Zn₂MnWS₆ [C2/m, No. 12] by r2SCAN+rVV10 => calculated band gap Eg 0.00 eV
Cu₂SnO₄ [P-1, No. 2] by r2SCAN+U => calculated band gap Eg 0.84 eV
TbSn₃Bi₅ [R3m, No. 160] by r2SCAN+rVV10 (remark: 4f levels left out) => calculated band gap Eg 0.00 eV
ordered Zr₀.₅Ti₀.₅S₃ [Pm, No. 6] by DD-RSH-CAM with spin-orbit coupling => calculated band gap Eg 1.66 eV
La5Ni2As [P212121] by r²SCAN => calculated band gap Eg 0.00 eV
Cr₂RuSb₆ [P2₁/c, No. 14] by r2SCAN+rVV10 => calculated band gap Eg 0.20 eV
NiIr₂O₅ [Pnma, No. 62] by r2SCAN+U => calculated band gap Eg 0.00 eV
ZnPdF₆ [R-3, No. 148] by r²SCAN => calculated band gap Eg 2.15 eV
MnBe [P4/mmm], no spin by r²SCAN => calculated band gap Eg 0.00 eV
CsCuHfS₃ [Cmcm, No. 63] by HSE => calculated band gap Eg 1.67 eV; vs expt.: band gap = 1.7 eV (powder, diffuse reflectance)
Zr₂PtSb₄ [Pm, No. 6] by r2SCAN+rVV10 => calculated band gap Eg 0.00 eV
Rh2GeS5 [C2/c] by r2SCAN+rVV10 => calculated band gap Eg 0.28 eV